First-principles data

Q: What does DFT-r2SCAN give for ZnO (space group F-43m)?
A: The cell length a is 4.564 angstrom, the mass density is 5.686 g/cm3, the average nearest-neighbour interatomic distance is 1.976 angstrom, the minimum first-shell coordination distance d_min of O is 1.976 angstrom and the longest center-to-vertex distance in the O coordination polyhedron is 1.976 angstrom.
In experiments on it, a = 4.47 Å (zinc-blende). In experiments on ZnO (zincite, P63mc), the density is 5.61 g/cm³.

Task: estimate the DFT-PBEsol result for HfNb2Mo (space group Cmmm) (remark: doubtful: the k-mesh, or the interpolation on it, may be too coarse).
Answer: cell length a 4.551 angstrom and b-axis lattice constant 4.561 angstrom

Q: What does DFT-PBEsol give for MnAl (space group P4/mmm) (under an applied pressure of 5 GPa)?
A: The cell length a is 2.921 angstrom, the c-axis lattice parameter is 2.818 angstrom, the mass density is 5.660 g/cm3, the average nearest-neighbour interatomic distance is 2.500 angstrom, the minimum first-shell coordination distance d_min of Al is 2.500 angstrom and the longest center-to-vertex distance in the Al coordination polyhedron is 2.500 angstrom.
When MnAl (τ (L1_0), P4/mmm) at ambient pressure is measured, the density is 5.2 g/cm³. When MnAl (τ, tetragonally distorted CsCl type, P4/mmm) at ambient pressure is measured, a = 2.77, c = 3.54 Å.

Q: What does DFT-r2SCAN give for RbInO2 (space group R-3m)?
A: The cell length a is 3.353 angstrom, the c-axis lattice parameter is 19.22 angstrom, the mass density is 6.184 g/cm3 and the average nearest-neighbour interatomic distance is 2.389 angstrom.

Q: What does r2SCAN+rVV10 give for OsTlOCl4 (space group C2/m) (biaxial ε∥ = +3%, (100) plane)?
A: The cell length a is 11.62 angstrom, the b-axis lattice constant is 3.793 angstrom, the c-axis lattice parameter is 7.516 angstrom, the mass density is 5.911 g/cm3, the average nearest-neighbour interatomic distance is 2.332 angstrom and the minimum first-shell coordination distance d_min of Os is 1.896 angstrom.

Task: estimate the DFT-PBEsol result for BaMg (space group Pmma).
Answer: cell length a 6.058 angstrom, b-axis lattice constant 4.284 angstrom, c-axis lattice parameter 6.058 angstrom, mass density 3.414 g/cm3, average nearest-neighbour interatomic distance 3.709 angstrom and avg. distance from Ba to its 8 NNs 3.710 angstrom

Task: estimate the DFT-r2SCAN result for Hg4Zn3Se2Te5 (space group R3m) (biaxial ε∥ = +2.4%, (11-20) plane).
Answer: cell length a 4.479 angstrom, c-axis lattice parameter 78.10 angstrom, mass density 6.742 g/cm3, average nearest-neighbour interatomic distance 2.679 angstrom, minimum first-shell coordination distance d_min of Te 2.672 angstrom and longest center-to-vertex distance in the Te coordination polyhedron 2.868 angstrom

Q: What does DFT-HSE06 give for Zr2N2Se (space group P63/mmc) (biaxial ε∥ = +1%, (0001) plane)?
A: The cell length a is 3.674 angstrom, the c-axis lattice parameter is 13.11 angstrom, the mass density is 6.272 g/cm3, the average nearest-neighbour interatomic distance is 2.298 angstrom, the minimum first-shell coordination distance d_min of Zr is 2.144 angstrom and the longest center-to-vertex distance in the Zr coordination polyhedron is 2.161 angstrom.
Experiment gives unstrained Zr2N2Se (P63/mmc) a = 3.64, c = 13.164 Å.

Q: What does DFT-r2SCAN give for Mg5STe4 (space group I-4m2)?
A: The cell length a is 4.483 angstrom, the c-axis lattice parameter is 31.05 angstrom, the mass density is 3.534 g/cm3 and the average nearest-neighbour interatomic distance is 2.705 angstrom.

Q: What does DFT-r2SCAN give for InAl2N3 (space group I-4m2) (-3% uniaxial strain along [110])?
A: The cell length a is 3.195 angstrom, the c-axis lattice parameter is 13.96 angstrom, the mass density is 4.918 g/cm3, the average nearest-neighbour interatomic distance is 1.940 angstrom, the minimum first-shell coordination distance d_min of Al is 1.899 angstrom and the longest center-to-vertex distance in the Al coordination polyhedron is 1.913 angstrom.

Task: estimate the DFT-HSE06 result for K2Ga2GeO6 (space group C2/m) (under an applied pressure of 9 GPa).
Answer: cell length a 5.020 angstrom, b-axis lattice constant 8.670 angstrom, c-axis lattice parameter 6.223 angstrom, mass density 4.936 g/cm3, average nearest-neighbour interatomic distance 2.034 angstrom and average nearest-neighbor distance at the 2-coordinate K site 2.573 angstrom

Task: estimate the DFT-r2SCAN result for Pt2Mo-type VNi2 (space group Immm) (-2.4% biaxial strain in the (001) plane).
Answer: cell length a 2.443 angstrom, b-axis lattice constant 3.446 angstrom, c-axis lattice parameter 7.680 angstrom, mass density 8.647 g/cm3, average nearest-neighbour interatomic distance 2.443 angstrom and minimum first-shell coordination distance d_min of Ni 2.443 angstrom
In the lab, VNi2 (Immm) shows a = 2.559, b = 3.549, c = 7.641 Å (diffraction, on the paper's own axes).

Task: estimate the DFT-r2SCAN result for YRhTe (space group F-43m).
Answer: cell length a 6.504 angstrom, mass density 7.713 g/cm3, average nearest-neighbour interatomic distance 2.816 angstrom, minimum first-shell coordination distance d_min of Te 2.816 angstrom and longest center-to-vertex distance in the Te coordination polyhedron 2.816 angstrom

Task: estimate the HSE06+D3 result for TeBr3 (space group Cm) (under an applied pressure of 1 GPa).
Answer: cell length a 6.727 angstrom, b-axis lattice constant 11.66 angstrom, c-axis lattice parameter 7.087 angstrom, mass density 4.633 g/cm3, average nearest-neighbour interatomic distance 2.613 angstrom and minimum first-shell coordination distance d_min of Br 2.538 angstrom

Q: What does DFT-r2SCAN give for Mg2Ge2PAs3 (space group C2)?
A: The cell length a is 12.42 angstrom, the b-axis lattice constant is 5.932 angstrom, the c-axis lattice parameter is 5.891 angstrom, the mass density is 3.893 g/cm3, the average nearest-neighbour interatomic distance is 2.428 angstrom and the β (conventional cell) is 117.9 °.

Q: What does DFT-r2SCAN give for half-Heusler TaIrGe?
A: The cell length a is 5.987 angstrom, the mass density is 13.79 g/cm3, the average nearest-neighbour interatomic distance is 2.593 angstrom, the minimum first-shell coordination distance d_min of Ta is 2.593 angstrom and the longest center-to-vertex distance in the Ta coordination polyhedron is 2.593 angstrom.
Experimentally, it has a = 5.966 Å (cubic half-Heusler (LiAlSi-type), powder XRD).

Q: What does DFT-PBEsol give for zinc-blende HgSe (space group F-43m)?
A: The cell length a is 6.133 angstrom, the mass density is 8.048 g/cm3, the average nearest-neighbour interatomic distance is 2.656 angstrom and the avg. distance from Se to its 4 NNs is 2.656 angstrom.
Experimentally, it has a = 6.085 Å and a density of 8.26 g/cm³ (tiemannite, given as specific gravity of mineral).

Q: What does DFT-r2SCAN give for BaRhSiGe2 (space group Fmm2)?
A: The cell length a is 6.379 angstrom, the b-axis lattice constant is 6.402 angstrom, the c-axis lattice parameter is 10.09 angstrom, the mass density is 6.669 g/cm3, the average nearest-neighbour interatomic distance is 2.636 angstrom and the avg. distance from Ge to its 4 NNs is 2.622 angstrom.

Q: What does DFT-r2SCAN give for LaCoGe3 (space group I4mm)?
A: The cell length a is 4.343 angstrom, the c-axis lattice parameter is 9.840 angstrom, the mass density is 7.437 g/cm3 and the average nearest-neighbour interatomic distance is 2.489 angstrom.
When it is measured, a = 4.351, c = 9.872 Å (tetragonal BaNiSn3 type, 300 K, powder X-ray diffraction).

Q: What does r2SCAN+rVV10 give for Sn2Ge2S2TeSe (space group Pm)?
A: The cell length a is 4.543 angstrom, the b-axis lattice constant is 3.946 angstrom, the c-axis lattice parameter is 11.36 angstrom, the mass density is 5.325 g/cm3, the average nearest-neighbour interatomic distance is 2.604 angstrom and the β (conventional cell) is 90.22 °.

Q: What does DFT-r2SCAN give for Mg2Pt4Pd2B (space group I4/mmm)?
A: The cell length a is 5.652 angstrom, the c-axis lattice parameter is 8.237 angstrom, the mass density is 13.29 g/cm3 and the average nearest-neighbour interatomic distance is 2.243 angstrom.

Task: estimate the DFT-r2SCAN result for Cu2ZnSiSe2Te2 (space group Fmm2) ([001] axis strained uniaxially by +2%).
Answer: cell length a 8.031 angstrom, b-axis lattice constant 8.161 angstrom, c-axis lattice parameter 11.69 angstrom, mass density 5.496 g/cm3, average nearest-neighbour interatomic distance 2.435 angstrom and minimum first-shell coordination distance d_min of Cu 2.419 angstrom

Q: What does DFT-r2SCAN give for ordered In0.4Ga0.6Sb (space group I-4m2)?
A: The cell length a is 4.455 angstrom, the c-axis lattice parameter is 31.56 angstrom, the mass density is 5.554 g/cm3 and the average nearest-neighbour interatomic distance is 2.717 angstrom.

Q: What does DFT-r2SCAN give for In3N2P (space group P3m1)?
A: The cell length a is 3.736 angstrom, the c-axis lattice parameter is 18.43 angstrom, the mass density is 6.016 g/cm3, the average nearest-neighbour interatomic distance is 2.246 angstrom, the minimum first-shell coordination distance d_min of In is 2.163 angstrom and the longest center-to-vertex distance in the In coordination polyhedron is 2.509 angstrom.

Task: estimate the DFT-r2SCAN result for ScSbO4 (space group Cmmm) (-0.8% uniaxial strain along [010]).
Answer: cell length a 6.609 angstrom, b-axis lattice constant 6.832 angstrom, c-axis lattice parameter 3.145 angstrom, mass density 5.396 g/cm3, average nearest-neighbour interatomic distance 1.995 angstrom and minimum first-shell coordination distance d_min of Sb 1.946 angstrom

Task: estimate the DFT-r2SCAN result for In3Al2As3Sb2 (space group R3m).
Answer: cell length a 4.330 angstrom, c-axis lattice parameter 53.20 angstrom, mass density 4.997 g/cm3 and average nearest-neighbour interatomic distance 2.606 angstrom

Task: estimate the DFT-r2SCAN result for KSnS3 (space group P-1).
Answer: cell length a 6.640 angstrom, b-axis lattice constant 6.699 angstrom, c-axis lattice parameter 7.773 angstrom, mass density 3.017 g/cm3, average nearest-neighbour interatomic distance 2.521 angstrom and ⟨dNN⟩ for S 2.315 angstrom

Q: What does DFT-r2SCAN give for Sc2N (space group P63mc)?
A: The cell length a is 3.225 angstrom, the c-axis lattice parameter is 10.70 angstrom, the mass density is 3.581 g/cm3 and the average nearest-neighbour interatomic distance is 2.218 angstrom.

Q: What does DFT-r2SCAN give for CsNa2RhCl6 (space group R-3) (under an applied pressure of 4 GPa)?
A: The cell length a is 6.313 angstrom, the c-axis lattice parameter is 21.76 angstrom, the mass density is 3.281 g/cm3, the average nearest-neighbour interatomic distance is 2.489 angstrom, the minimum first-shell coordination distance d_min of Rh is 2.341 angstrom and the longest center-to-vertex distance in the Rh coordination polyhedron is 2.341 angstrom.

Task: estimate the DFT-HSE06 result for ordered Cs0.5Rb1.5S (space group P-4m2).
Answer: cell length a 5.577 angstrom, c-axis lattice parameter 7.887 angstrom, mass density 3.069 g/cm3 and average nearest-neighbour interatomic distance 3.405 angstrom

Task: estimate the DFT-r2SCAN result for BeAg2TiS4 (space group I-42m).
Answer: cell length a 5.267 angstrom, c-axis lattice parameter 11.66 angstrom, mass density 4.115 g/cm3 and average nearest-neighbour interatomic distance 2.258 angstrom

Q: What does DFT-r2SCAN give for Al3GaN2As2 (space group Cmm2)?
A: The cell length a is 7.049 angstrom, the b-axis lattice constant is 7.173 angstrom, the c-axis lattice parameter is 5.015 angstrom, the mass density is 4.303 g/cm3, the average nearest-neighbour interatomic distance is 2.090 angstrom and the avg. distance from As to its 4 NNs is 2.364 angstrom.